Task: estimate the DFT (LDA) result for Ag6Cr2O8BrCl (P4mm).
Answer: highest zone-centre vibration of the computed cell 868.1 cm⁻¹

Task: estimate the r²SCAN+SOC result for a neutral Al vacancy in Zr2Al (I4/mcm) (24-atom cell).
Answer: density of states within about 0.4 eV of the Fermi level 0.966 states/eV per atom

Task: estimate the DFT-PBE result for the Al5 As1 P4 (100) surface (I-4) (13.2-Å-thick slab).
Answer: ionization potential 5.06 eV

Q: What does PET-OMAD-S (machine-learned potential) give for the hexagonal tungsten trioxide (11-20) surface (P6/mmm) (8.7-Å-thick slab)?
A: The surface energy is 1.25 J/m2.

Task: estimate the DFT (r2SCAN) result for the ZrSi2-type hafnium disilicide (001) surface (7.3-Å-thick slab).
Answer: density of states within about 0.2 eV of the Fermi level 0.329 states/eV per atom

Task: estimate the DFT-PBE result for the point defect In_Zn (site 2 of 5) in Cd1 O6 Zn5 (P3m1) (dopant: In, 6.67%).
Answer: lattice constant a 3.358 Å, lattice constant c 16.46 Å, mean distance from the doped site to its 4 nearest neighbours 2.117 Å and change in volume per atom 2.187 %

As measured, bulk GaAs0.4P0.6 (alloy, F-43m) has a band gap of 2.1 eV (300 K).
Task: estimate the HSE03 result for the As2 Ga5 P3 (11-20) surface (R3m) (4.0-Å-thick slab).
Answer: calculated band gap 2.29 eV

Q: What does DFT-PBE give for the Ga2 N1 P1 (11-20) surface (R3m) (3.6-Å-thick slab)?
A: The electron affinity is 3.42 eV.

Q: What does PBE+D3(BJ) give for a sheet of MgPbO2 (P4mm) (2 layers)?
A: The cleavage energy is 0.36 J/m2.

Q: What does DFT-PBE give for rock-salt lutetium monoselenide (Fm-3m)?
A: The density of states within about 0.4 eV of the Fermi level is 0.458 states/eV per atom.

Q: What does DFT-PBE give for the (0001) surface of Ag (R-3m) (4.9 Å film)?
A: The mean distance to the nearest neighbour is 2.913 Å, the distance between the film's outermost nuclei is 2.453 Å and the shortest distance between two atoms is 2.913 Å.

Task: estimate the PET-OMAD-S (machine-learned potential) result for Al1 Re1 V2 (Fm-3m).
Answer: bulk modulus 210 GPa

Task: estimate the DFT (LDA) result for Si2 Ti1 Zr1 (Pmn21) (remark: doubtful: it includes the strain energy of another functional's geometry).
Answer: formation energy -0.91 eV/atom

Task: estimate the DFT (r2SCAN) result for the point defect Zn_Mg^{0} in Mg1 Se3 Zn2 (P3m1) (24-site supercell).
Answer: calculated widest gap near the Fermi level 2.020 eV and calculated gap between filled and empty levels 2.020 eV

Q: What does DFT-PBEsol give for O7 Sc2 Si1 Ti1 (Cm)?
A: The shortest distance between two atoms is 1.627 Å.

Task: estimate the SCAN result for Al1 Cs2 Ga1 S4 (C2).
Answer: hole mass (harmonic mean over directions) 2.063 m_e